Calculated properties

SnSi6C (space group P-42m), ε_biax = -2.4% in the (001) plane by DFT (PBEsol) → strain-induced change in total energy 11.06 meV per atom, direction-averaged in-plane stress σip (positive for tension) -4.123 GPa
Ba4ZrSnO8 (space group Cmmm) by DFT (PBEsol) → maximum zone-centre phonon frequency ω_max of the modelled cell 745.1 cm⁻¹, harmonic average of the effective mass of holes over crystal directions 2.037 m₀, Hill shear modulus 57.67 GPa, E_Hill 148.2 GPa, Hill-averaged Poisson ratio 0.284, vL (polycrystal) 5.464 km/s
ZrSe3 (space group P2_1/m), +2% strain along the [010] axis, no transverse cell relaxation by GFN1-xTB (tight binding) → strain-induced change in total energy 2.804 meV per atom, uniaxial stress (+ tensile, − compressive) 2.087 GPa
ZnSc4Zr (space group P4/mmm) by HSE06 hybrid DFT (remark: doubtful: it includes the strain energy of another functional's geometry) → formation enthalpy -0.11 eV per atom
Co4Pd3Pt (space group I4/mmm) by EAM (force field) → volume per atom 13.0 A^3/atom
V2W2O11 (space group R-3m) by MACE-MPA-0+D3(BJ) (machine-learned potential) → volume per atom 14.7 A^3/atom
tetragonal SrC2, ε_biax = +0.5% in the (100) plane by DFT (PBEsol) (remark: without LO-TO splitting) → ω_max(Γ) 1857 cm⁻¹; vs lab value: unstrained SrC2 (I4/mmm): highest zone-centre phonon 1852 cm⁻¹ (Raman)
Mo6SnGe (space group Pm-3) by HSE06 hybrid DFT → N(E) within ~0.4 eV of EF 0.392 states/eV per atom
Si (space group C2/m), +4.5% biaxial strain in the (001) plane by spline MEAM (force field) → strain-induced change in total energy 37.63 meV per atom, direction-averaged in-plane stress σip (positive for tension) 6.449 GPa
InBi3Ta4O16 (space group P1) by HSE06 hybrid DFT (remark: doubtful: the cell and its end members may not have kept one structure) → mixing energy relative to BiTaO4 and InTaO4 in the P-1 structure 15.01 meV per atom
WPdCu (space group Cmcm) by PET-OMat-S (machine-learned potential) (remark: without LO-TO splitting) → ω_max(Γ) 228 cm⁻¹
Cu2CdSiS2Te2 (space group C2), [001] axis strained uniaxially by -1% by r2SCAN+D3(BJ)-ATM → volume per atom 22.9 A^3/atom
TiS (space group P-6m2), [1-100], [0001] shear strain component = +2.25% by MACE-MPA-0 (machine-learned potential) → lowest zone-centre optic mode frequency (negative when imaginary) 272.9 cm⁻¹
CaSnZnSb2 (space group Cmc21) by HSE06 hybrid DFT → calculated energy gap 0.00 eV
Na2Li2SnO4 (space group C2/m) by TM (remark: doubtful: the cell isn't fully relaxed) → volume per atom 11.8 A^3/atom
Rb3TeF (space group Pm-3m), ε_biax = +3% in the (001) plane by DD-r2SCANH+SOC → calculated smallest direct gap 3.700 eV
K2MoF5 (space group P4/mmm) by HSE06 hybrid DFT (remark: not the ground state; doubtful: two programs disagree under PBEsol; without LO-TO splitting) → ω_max(Γ) 566 cm⁻¹
Al5NAs2PSb (space group Cm) by HSE06 hybrid DFT → calculated energy gap 0.00 eV
TiRhAg (space group C2/c) by r2SCAN+SOC → formation enthalpy -0.36 eV per atom
mitrofanovite Pt3Te4 by rVV10 → lowest zone-centre optic mode frequency (negative when imaginary) 31.39 cm⁻¹
Ag2GeS2Te (space group Cmc2_1) by PBEsol+D3(BJ) → volume per atom 23.5 A^3/atom
Sr2AlVO6 (space group Fm-3m) by DFT (PBEsol) (remark: without LO-TO splitting) → ω_max(Γ) 808 cm⁻¹
GaAl2P2As (space group P3m1) by DFT (PBEsol) → lowest zone-centre optic mode frequency (negative when imaginary) 66.49 cm⁻¹, lattice thermal conductivity at room temperature, averaged over x, y and z 38.28 W/m-K, phonon thermal conductivity κph in the plane normal to c at room temperature 42.60 W/m-K, phonon thermal conductivity along the c-axis at room temperature 29.66 W/m-K, orientation-averaged phonon thermal conductivity at room temperature for isotopically pure material 38.81 W/m-K
Mo2IrRh (space group P4/mmm), +2.4% biaxial strain in the (001) plane, other dimensions held by HSE06 hybrid DFT → calculated energy gap 0.00 eV
HfAu2Ga (space group P4/mmm) by r2SCAN meta-GGA → calculated energy gap 0.00 eV
KNaTa2O6 (space group Fm-3m) by DFT (PBEsol) → volume per atom 12.5 A^3/atom
LaTeBr (space group P4/nmm) by LC-ωPBE → calculated energy gap 5.59 eV
GaSe (space group Pnnm) by r2SCAN50 → calculated energy gap 4.26 eV; vs lab value: GaSe (2H): band gap 2.1 eV (indirect)
LiO (space group P-6m2) by RPA@r2SCAN (remark: doubtful: it includes the strain energy of another functional's geometry) → formation enthalpy -1.58 eV per atom; vs lab value: Li2O2 (P63/mmc): formation enthalpy -151.2 kcal/mol, or -1.639 eV/atom (298 K)
RhCu2Al2 (space group Cm), on the lattice of AgCu2Al2 by r2SCAN meta-GGA → N(E) within ~0.2 eV of EF 0.335 states/eV per atom, intraband plasma frequency ωp (isotropic average) 4.861 eV, mean ρ0 × λ over crystal directions 13.40 10⁻¹⁶ Ω m²
RhPdCuAl (space group F-43m), P = 6 GPa by HSE06 hybrid DFT → volume per atom 12.8 A^3/atom
LuAlNb2O8 (space group Cm) by MACE-MPA-0 (machine-learned potential) → formation enthalpy -3.06 eV per atom